Computed values

With PET-OMat-S (machine-learned potential), we obtain for ordered Hg₀.₅Zn₀.₅Se (No. 160) a mean atomic volume of 27.1 Å^3/atom.

With GGA-PBE, we obtain for Pb2InSbO6 (P4/mmm) a mean atomic volume of 14.7 Å^3/atom.

With PW91, we obtain for In₂CaLi (No. 216) a mean atomic volume of 24.6 Å^3/atom.

When unstrained SrS (Fm-3m) is measured, the volume is 27.27 Å³/atom (diffraction). With PBEsol+D3(BJ), we obtain for rock-salt SrS (Fm-3m) (+3% uniaxial strain along [001]) a mean atomic volume of 26.2 Å^3/atom.

With GFN1-xTB (tight binding), we obtain for GaInP2 (P3m1) a mean atomic volume of 24.1 Å^3/atom.

With PET-OMat-S+D3(BJ) (machine-learned potential), we obtain for In₃P₂As (No. 9) (uniaxial strain ∥ [001]: -1%) a mean atomic volume of 26.4 Å^3/atom.

Calculations on ZrHfSrBaO₆ (No. 131) with r2SCAN+D3(BJ)-ATM yield a mean atomic volume of 14.3 Å^3/atom.

Calculations on AlB₃N₃P (No. 8) (biaxially strained by +2% in the (001) plane) with GGA-PBEsol yield a mean atomic volume of 10.2 Å^3/atom.

In experiments on unstrained Si2N2O (Cmc21), the volume is 11.76 Å³/atom (diffraction). Calculations on sinoite (Si₂N₂O) (uniaxial strain ∥ [100]: -1%) with PET-MAD-S 1.6 (machine-learned potential) yield a mean atomic volume of 11.8 Å^3/atom.

Calculations on ordered Sn₀.₃₇₅Si₀.₆₂₅ (No. 15) with DFT-LDA yield a mean atomic volume of 24.1 Å^3/atom.

With GGA-PBE, we obtain for CSi₃ (No. 166) a mean atomic volume of 14.9 Å^3/atom.

Calculations on RhSr₂O₂S₂ (No. 44) (biaxially strained by +3% in the (001) plane) with MACE-MPA-0 (machine-learned potential) (remark: doubtful: it relaxed to a cell whose proportions differ from the given one's by over 8%) yield a mean atomic volume of 20.0 Å^3/atom.

With PET-OMat-S (machine-learned potential), we obtain for Nb₆HfN₇ (No. 166) a mean atomic volume of 11.2 Å^3/atom.

With PET-OMat-S (machine-learned potential), we obtain for GeBiSbSe₄ (No. 160) (biaxially strained by -0.75% in the (0001) plane) (remark: doubtful: it relaxed to a cell whose proportions differ from the given one's by over 8%) a mean atomic volume of 25.8 Å^3/atom.

In the lab, BAs (F-43m) shows a volume of 13.63 Å³/atom (diffraction). With GGA-PBEsol, we obtain for cubic BAs a mean atomic volume of 13.6 Å^3/atom.

With PBE+D3(BJ), we obtain for KCuH3 (I4/mcm) a mean atomic volume of 11.1 Å^3/atom.